Calculated properties

[r2SCAN] CrGaS2Cl2, sheet (remark: doubtful): ionisation energy = 6.6 eV
[MACE-MPA-0 (machine-learned potential)] tetragonal ZrHfSi₂O₈ in I4̄m2, +1.5% equibiaxial strain in (001) (remark: without LO-TO splitting): maximum zone-center phonon frequency (no LO-TO splitting) = 944 cm⁻¹ [measured: unstrained ZrHfSi2O8 (alloy, I41/amd): highest zone-centre phonon 1014 cm⁻¹ (Raman spectroscopy)]
[SevenNet-0+D3(BJ) (machine-learned potential)] rhombohedral AlIn₄P₅ in R3m: atomic volume = 24 Å^3/atom
[PET-OMat-S (machine-learned potential)] Y2Sc3InAs6 in Cm: atomic volume = 23 Å^3/atom
[LDA] orthorhombic SiS₂ in Ibam, uniaxial strain ∥ [010]: -2.25%: hole conductivity effective mass (directional harmonic mean) = 1.432 m_0
[PBEsol] orthorhombic NbTiHfN₃ in Imm2: electronic density of states near the Fermi level (within about 0.2 eV) = 0.352 states/eV per atom
[SevenNet-l3i5 (machine-learned potential)] cubic W₂RbO₆ in Fm3̄m, +3% equibiaxial strain in (001): ΔE vs. the undeformed cell = 32.71 meV/atom, mean in-plane stress (negative in compression) = 11.62 GPa
[HSE06] beta-quartz GeO₂: computed minimum vertical band gap = 5.319 eV [measured: GeO2 (rutile, P42/mnm): band gap 4.6 eV (single crystal, spectroscopic ellipsometry)]
[PBEsol] trigonal Mg₂AsCl in P3m1 (remark: doubtful): direction-averaged optical dielectric constant = 6.175
[PBE] monoclinic WHfO₅ in Pc: computed minimum vertical band gap = 1.065 eV
[rVV10] rhombohedral C in R3̄m (remark: without LO-TO splitting): maximum zone-center phonon frequency (no LO-TO splitting) = 1563 cm⁻¹ [measured: C (diamond, Fd-3m): highest zone-centre phonon 1332 cm⁻¹ (single crystal, T2g, Raman)]
[PET-MAD-S 1.6 (machine-learned potential)] Cs2TiWI6 in P-3m1: formation energy per atom = -0.9 eV/atom
[LDA] rhombohedral NbZr₃C₄ in R3̄m, +2% equibiaxial strain in (0001): electronic density of states near the Fermi level (within about 0.2 eV) = 0.284 states/eV per atom
[HSE06] monoclinic Hg₃MgGe₂Se₈ in C2, -0.8% equibiaxial strain in (001): computed VBM–CBM gap = 1.3 eV
[PBEsol] tetragonal Zr₃HfC₄ in P4/mmm: cell length a = 3.291 angstrom, c lattice constant = 9.311 angstrom, volumetric mass density = 8.235 g/cm³, avg. NN distance r_NN = 2.317 angstrom, d_min(C–first shell) = 2.309 angstrom, distance from carbon to the furthest atom in its first coordination sphere = 2.346 angstrom
[PBE] trigonal NiCo₂Si₆ in P3̄m1, [11̄00], [112̄0] shear strain component = +1.8%: avg. NN distance r_NN = 2.302 angstrom, d_min(Si–first shell) = 2.285 angstrom, distance from silicon to the furthest atom in its first coordination sphere = 2.701 angstrom
[PBEsol] zinc-blende SiGe, pressure: 2 GPa (remark: without LO-TO splitting): maximum zone-center phonon frequency (no LO-TO splitting) = 419 cm⁻¹ [measured: Si0.5Ge0.5 (diamond-type random alloy, Fd-3m): highest zone-centre phonon 490 cm⁻¹ (film, 300 K, Raman scattering)]
[HSE06] anatase-type SnO2 in I41/amd: computed VBM–CBM gap = 3.3 eV [measured: SnO2 (phase not stated): band gap 3.5 eV (approximate value, undoped n-type)]
[PBE] SrCr2As2 in I4/mmm, +2.4% uniaxial strain along [001]: ⟨ε_⊥⟩ = -0.823 %
[PBE0@PBE] MgZnSi2N4 in P21, +0.8% uniaxial strain along [100]: computed minimum vertical band gap = 6.197 eV
[PBE+D3(BJ)] 1T-PtSe₂: atomic volume = 20 Å^3/atom [measured: volume 20.18 Å³/atom (diffraction)]
[PBEsol] wurtzite ZnS in P6₃mc: computed minimum vertical band gap = 2.151 eV [measured: band gap 3.91 eV (2H, 2 K, gap at Gamma)]
[LDA] monoclinic Cu₂GeSe₃ in Cm: computed VBM–CBM gap = 0.0 eV [measured: Cu2GeSe3 (Imm2): band gap 0.78 eV]
[PBEsol] HfVMn in Imma: electronic density of states near the Fermi level (within about 0.2 eV) = 0.673 states/eV per atom
[GFN1-xTB (tight binding)] cubic In₂PAs in F4̄3m: bulk modulus = 60 GPa
[SCAN] monoclinic Al₃In₂Sc₃N₈ in Cm, +1.5% equibiaxial strain in (010): hole conductivity effective mass (directional harmonic mean) = 0.520 m_0
[PBEsol] orthorhombic CdV₂Sc₂Mg in Cmmm, +2.4% equibiaxial strain in (001): ΔE vs. the undeformed cell = 4.233 meV/atom, mean in-plane stress (negative in compression) = 1.470 GPa
[r2SCAN] orthorhombic NbTi₃Si₂Ge₂ in Pmmm, pressure: 16 GPa: atomic volume = 14 Å^3/atom
[PET-MAD-S 1.6 (machine-learned potential)] monoclinic NbTaSb₂O₁₀ in Pm, -2.4% equibiaxial strain in (001): atomic volume = 13 Å^3/atom
[PBE] alpha-Sn in Fd-3m, at 0.5 GPa: computed VBM–CBM gap = 0.0 eV [measured: Sn (Fd-3m) at ambient pressure: band gap 0 eV (at an unstated temperature)]
[LDA] orthorhombic Mg₃PAs in Pmm2: computed minimum vertical band gap = 1.094 eV
[PBE] rhombohedral CrAgSe₂ in R3m, +1.5% equibiaxial strain in (112̄0): ε_⊥ (normal to the (112̄0) plane) = -1.398 %